{"formula": "Sc₂CSe(112̄0) slab", "sg": "#166", "case": "3.5 Å film", "xc": "DFT (PBE)", "γ_surf [J/m²]": 1.04}
{"formula": "VNbO4", "sg": "I-4m2", "case": "(100) surface, 7.7 Å film", "xc": "DFT (PBEsol)", "⟨dNN⟩ [angstrom]": 1.899, "slab thickness d between the centres of the outermost atoms [angstrom]": 6.248, "minimum interatomic distance [angstrom]": 1.817}
{"formula": "NiYSb", "sg": "#216", "xc": "r2SCAN meta-GGA", "lattice constant a [angstrom]": 6.331, "calculated density [g cm⁻³]": 7.052, "⟨dNN⟩ [angstrom]": 2.741, "mean bond length at the Y site for 4-fold coordination [angstrom]": 2.741, "experiment": "a = 6.312 Å (diffraction)"}
{"formula": "InGaN2", "sg": "Pmn21", "case": "(100) surface, 6.8 Å film", "xc": "DFT (PBE)", "ionization potential [eV]": 5.50}
{"formula": "SiO₂ (silica)", "sg": "#20", "case": "(110) slab, 12.9 Å film", "xc": "DFT-LDA", "γ_surf [J/m²]": 1.78, "experiment": "SiO2 (phase not stated): mean surface energy = 0.287 J/m² (surface free energy in vacuo)"}
{"formula": "beta-gallium oxide(100) slab", "sg": "#12", "case": "11.8 Å film", "xc": "DFT (PBE)", "calculated electronic band gap [eV]": 2.47, "experiment": "bulk Ga2O3 (β, C2/m): optical gap = 4.7 eV (single crystal, (100) face, UV transmission)"}
{"formula": "Au₂O₃ (gold(III) oxide)", "sg": "#43", "xc": "SevenNet-0+D3(BJ) (machine-learned potential)", "formation energy per atom [eV per atom]": -0.06, "experiment": "formation enthalpy = -13 kJ/mol (by differential scanning calorimetry)"}
{"formula": "AlGaSb₂(010) slab", "sg": "#8", "case": "11.0 Å film", "xc": "DFT (PBEsol)", "⟨dNN⟩ [angstrom]": 2.788, "slab thickness d between the centres of the outermost atoms [angstrom]": 9.159, "minimum interatomic distance [angstrom]": 2.746}
{"formula": "Ti2CO2", "sg": "I-4m2", "case": "sheet, 3 layers", "xc": "optB88-vdW", "conduction-band effective mass [m₀]": 0.47}
{"formula": "RbMnBr3", "sg": "P63/mmc", "case": "(10-10) surface, 6.6 Å film", "xc": "PET-OMat-S (machine-learned potential)", "γ_surf [J/m²]": 0.05}
{"formula": "MoTi(010) slab", "sg": "#65", "case": "18.4 Å film", "xc": "DFT (PBEsol)", "remark": "doubtful: it includes the strain energy of another functional's geometry", "γ_surf [J/m²]": 2.41}
{"formula": "ZrTiAs2", "sg": "P-6m2", "case": "Si substituting for As (next to 6 Zr), 1 in 16", "xc": "PET-OMAD-S (machine-learned potential)", "substitution energy E_sub [eV]": 1.09}
{"formula": "In3GaTe2Se2", "sg": "Cm", "xc": "PET-OMat-S+D3(BJ) (machine-learned potential)", "bulk elastic modulus [GPa]": 24}
{"formula": "BeZn2F6", "sg": "C222", "xc": "PBE+D3(BJ)", "remark": "doubtful", "harmonic average of the effective mass of holes over crystal directions [m₀]": 3.933}
{"formula": "ZrTiO4", "sg": "I-4m2", "case": "(100) surface, 5.8 Å film", "xc": "HSEsol", "calculated electronic band gap [eV]": 4.15, "experiment": "bulk ZrTiO4 (alloy, Pbcn): band gap = 3.65 eV (diffuse reflectance at room temperature)"}
{"formula": "Cd₄MgTe₅(100) slab", "sg": "#44", "case": "7.0 Å film", "xc": "DFT (PBE)", "γ_surf [J/m²]": 0.24}